First-principles data

InGaS₃ [R32] was studied in SevenNet-l3i5+D3(BJ) (machine-learned potential), where its elastic stiffness constant C44 equals 13.04 GPa, its ν (Hill average) equals 0.386, its longitudinal wave speed cL in a polycrystal equals 4.953 km s⁻¹, its shear sound speed (polycrystalline) equals 2.136 km s⁻¹ and its elastic-constant Debye temperature TD equals 263.5 K.

V(Te)⁰ (site 4 of 4) in Hg₃Zn₂SeTe₄ [Cm] (30-atom supercell, referenced to the pure elements) was studied in DFT (PBE) (remark: doubtful: it includes the strain energy of another functional's geometry), where its formation energy E_f equals 1.04 eV.

Experimentally, IrTe2 (C2) has a volume of 23.77 Å³/atom (100 K, diffraction). IrTe₂ [C2/m] was studied in DFT (PBE), where its cell volume per atom equals 25.4 Å³ per atom.

YAl₃N₄ [Cmmm] was studied in DFT (PBE), where its GH equals 136.2 GPa, its Young's modulus (Voigt–Reuss–Hill average) equals 335.7 GPa, its ν (Hill average) equals 0.232, its longitudinal wave speed cL in a polycrystal equals 9.194 km s⁻¹, its shear sound speed (polycrystalline) equals 5.430 km s⁻¹ and its elastic-constant Debye temperature TD equals 827.3 K.

Tl₂Ga₂SSe₃ [P3m1] was studied in vdW-DF-C09, where its calculated HOMO-LUMO energy gap ΔEHL equals 0.000 eV.

Within r²SCAN+D3(BJ), an ultrathin sheet of CdCl₂ [R3̄m] (2 ML) is found to have a valence band maximum below the vacuum level of 8.38 eV.

Within MACE-MPA-0 (machine-learned potential), InGaAlSbAs₂ [C2] is found to have a GH of 25.96 GPa, a Young's modulus (Voigt–Reuss–Hill average) of 67.31 GPa, a frequency of the highest optical mode at Γ in the computed cell of 315.5 cm^-1, a mixing energy relative to InGaAlSb₃ and InGaAlAs₃ in the Imm2 structure of 13.41 meV atom⁻¹, a ν (Hill average) of 0.296 and an empirically predicted hardness HV of 3.921 GPa.

Y₂ScAlO₆ [R3] was studied in MACE-MPA-0 (machine-learned potential), where its incompressibility equals 163 GPa.

Within SevenNet-0+D3(BJ) (machine-learned potential), a neutral F vacancy in Mg3FCl5 [P3m1] (36-atom cell, from the pure elements) is found to have a formation energy E_f of 4.87 eV.

The (11-20) surface of In3Ga2As3Sb2 [R3m] (4.3 Å film) was studied in r2SCAN meta-GGA, where its EA equals 3.64 eV.

In₃P₂Sb [C222₁] was studied in r2SCAN meta-GGA, where its calculated energy gap equals 0.36 eV.

An ultrathin sheet of MgSn₅O₆ [Pmm2] (1 ML) was studied in HSE06@PBE, where its calculated energy gap equals 3.55 eV.

Within PBE+D4+U, LaZn₃Si₂ [P6/mmm] is found to have a calculated energy gap of 0.00 eV.

Within DFT (PBE), Ru(Fe) in SrFe₄Sb₁₂ [Im3̄] (with 12.5% ruthenium) (remark: doubtful) is found to have a DOS within ~0.4 eV of EF of 0.513 states/eV per atom and a spin polarization near the Fermi level of -60.56 %.

Within PBE+D3(BJ), an ultrathin sheet of MoSeTe [R3m] (1 ML) (remark: doubtful) is found to have an EA of 3.39 eV.

Within DFT-LDA, Ni(Pd)⁰ in PdNiSi [P31m] (27-atom host supercell) is found to have an average nearest-neighbor outward relaxation at the defect site of -0.052 Å and a largest displacement of a host atom of 0.112 Å.

Measurements on KTaO3 (Pm-3m) find a = 3.989 Å (cubic perovskite). Within r2SCAN meta-GGA, perovskite KTaO₃ is found to have a cell length a of 3.996 Å.

Within MEAM (force field), Pd5Ni [P-3m1] is found to have an elastic stiffness constant C44 of 45.89 GPa, a ν (Hill average) of 0.372, a longitudinal wave speed cL in a polycrystal of 4.800 km s⁻¹, a shear sound speed (polycrystalline) of 2.166 km s⁻¹ and an elastic-constant Debye temperature TD of 300.2 K.

Ge(Bi) in In₂Al₂P₃Bi [Pm] (1 of 4 replaced) was studied in r2SCAN meta-GGA, where its cell length a equals 5.951 Å, its unit-cell edge length b equals 4.075 Å, its lattice constant c equals 8.287 Å, its mean distance between the dopant and its 4 nearest neighbours equals 2.507 Å and its volume change per atom equals -1.929 %.

Experiment gives K3Sb (Fm-3m) a = 8.49 Å and a density of 2.59 g/cm³ (cubic, X-ray density). Within DFT (PBEsol), cubic K₃Sb is found to have a cell length a of 8.398 Å, a density of 2.680 g/cm³, an average nearest-neighbor distance of 3.637 Å and a shortest interatomic distance of 3.637 Å.

Cd₆S₃TeSe₂ [P31m] was studied in Stillinger-Weber (force field), where its shear sound speed (polycrystalline) equals 2.478 km s⁻¹ and its elastic-constant Debye temperature TD equals 272.4 K.

Pt₂GeSi [Pmn2₁] was studied in MACE-MPA-0 (machine-learned potential), where its cell volume per atom equals 16.0 Å³ per atom.

The (110) surface of PdAu [P4/nmm] (4.0 Å film) was studied in DFT (PBE), where its calculated energy gap equals 0.00 eV.

ZrSi₂GeO₈ [P2/m] was studied in DFT-LDA, where its electron band mass equals 0.73 m_e.

Within PET-OMat-S (machine-learned potential), Pb₃Sn₂Se₂S₃ [C2/m] is found to have a cell volume per atom of 27.4 Å³ per atom.

Within PBE+D3(BJ), an ultrathin sheet of BiSbSeTe₂ [R3m] (3 ML) is found to have a calculated lowest direct bandgap of 0.306 eV.

Within HSE06@PBE, the (100) surface plane of Ge₄Si [C2/m] (d_slab = 5.7 Å, hydrogen termination) is found to have an EA of 2.98 eV.

A (101) slab of Hf₂Ge (approx. thickness 8 Å, Al instead of the outermost Hf) was studied in DFT (PBE), where its vacuum work function equals 4.24 eV.

Within r2SCAN meta-GGA, the (0001) surface plane of V₃S₄ [P6₃/m] (6.4 Å thick layer) (remark: doubtful) is found to have a vacuum work function of 4.83 eV.

Within DFT (PBE), the (100) surface of TiFeSb4 [I422] (13.3 Å film) is found to have a DOS within ~0.2 eV of EF of 0.590 states/eV per atom, a spin polarization near the Fermi level of -22.65 % and a max. atomic spin moment ms of 2.525 μB.

The (100) surface plane of W₂MoGe₂Si₄ [Fmm2] (9.2 Å thick layer) was studied in DFT (PBEsol), where its vacuum work function equals 4.46 eV.

Within PBEsol+D3, BaSnF4 [P4/nmm] is found to have a cell volume per atom of 16.6 Å³ per atom.